According to DFT-PBEsol, Ag substituting for Rh in Ir4Rh in C2/m (1 in 6) has a DOS within ~0.4 eV of E$_F$ of 0.994 states/eV per atom. According to evGW0@r²SCAN, substitutional germanium on the tellurium site (Ge$_{Te}$) (site 1 of 5) in Ga$_7$Te$_{10}$ in R32 (1 in 20) has a calculated widest band gap in the vicinity of the Fermi level of 1.022 eV. According to DFT-HSE06, Ag substituting for Bi in Bi2Si3O9 in P63/m (1 in 4) (remark: doubtful: it includes the strain energy of another functional's geometry) has a ΔE$_{sub}$ of 6.00 eV. At the DFT-PBEsol level, the (100) surface of Pd5Au4Ag2 in P-1 (14.3 Å film) shows a γ$_{surf}$ of 1.75 J/m2. According to DFT-HSE06, BiNbO4 in I41/a has a cell volume per atom of 13.3 Å3/atom. As measured, BiNbO4 (P-1) has a volume of 13.55 Å³/atom (diffraction). At the r²SCAN+D3(BJ) level, the (010) surface of YAlN2 in Pna21 (10.5 Å film) (remark: doubtful: it includes the strain energy of another functional's geometry) shows a γ$_{surf}$ of 1.77 J/m2. According to r²SCAN+rVV10+SOC, the (101) facet of Zr$_4$AuAg in P4/mmm (12.5 Å film) has a DOS within ~0.2 eV of E$_F$ of 0.769 states/eV per atom. At the r²SCAN+D3(BJ)-ATM level, ordered In$_{1.5}$Ga$_{0.5}$O$_3$ in R$\bar{3}$ shows a calculated widest band gap in the vicinity of the Fermi level of 2.071 eV and a calculated energy of the lowest unoccupied state relative to the highest occupied state of 2.071 eV. According to DFT-r2SCAN, substitutional sulfur on the chlorine site (S$_{Cl}$) in ordered AgCl$_{0.5}$Br$_{0.5}$ in I$\bar{4}$2d (1 in 8) (remark: doubtful) has a total magnetic moment per cell of 1.002 μ_B and a maximum local spin moment of 0.250 μ_B. According to r²SCAN+D3(BJ), P substituting for S (site 4 of 4) in Hf2SnS4Se2 in P3m1 (1 in 16) has an a-axis length of 3.690 Å, a cell length c of 17.89 Å, an average distance from the dopant site to its 3 nearest neighbors of 2.553 Å and a relative change in mean atomic volume of -0.742 %. At the SG4 level, the neutral cobalt vacancy (V$_{Co}$) (site 1 of 3) in Ti$_2$MoCo$_9$ in R3m (36-atom cell) shows a DOS within ~0.4 eV of E$_F$ of 1.326 states/eV per atom. At the HSEsol level, La2Pd2ZnSn in Pmc21 shows a cell volume per atom of 22.3 Å3/atom. At the DFT-HSE06 level, Ca20PbSb11 in Amm2 shows a DOS within ~0.4 eV of E$_F$ of 0.199 states/eV per atom. At the DFT-r2SCAN level, Ce$_2$Pd$_2$In in P4/mbm shows a DOS within ~0.2 eV of E$_F$ of 1.431 states/eV per atom and a maximum local spin moment of 0.760 μ_B. According to DFT-PBEsol, substitutional cobalt on the copper site (Co$_{Cu}$) in CuAl$_6$ in I4/mmm (1 in 5) has a DOS within ~0.4 eV of E$_F$ of 0.343 states/eV per atom. At the DFT-PBEsol level, V$_{12}$CoPd$_3$ in Fm$\bar{3}$ shows a DOS within ~0.4 eV of E$_F$ of 1.257 states/eV per atom and a ΔH$_{mix}$ relative to V$_3$Co (Pm$\bar{3}$n) and V$_3$Pd (Pm$\bar{3}$n) of -2.520 meV/atom.